First-principles data

formula; space group; case; functional; calculated bandgap energy [eV]; measured
beta-InSe; -; +1% (0001) biaxial strain; PBEsol0; 1.45; unstrained InSe (P63/mmc): band gap 1.34 eV (single crystal, 17 K, optical absorption edge)
NbReSTe3; P3m1; -; HISS; 0.00; -
Mg3Ag2P2S; P4/mmm, tetragonal; 8 GPa; LAK; 0.00; -
C4H8N10S8; P-1, triclinic; -; HSE06+D3(BJ); 1.87; -
Fe4Ti3Si; Im-3m; at 5 GPa; mBEEF; 0.00; -
BaAuZn2Ga; I4mm, tetragonal; -; v2-sregTM; 0.00; -
CsKInBi; R3m, rhombohedral; 1 GPa; HSE12s; 0.64; -
Ti4O5; I4/m, tetragonal; +3% axial strain in the [001] direction; PBEsol; 0.00; -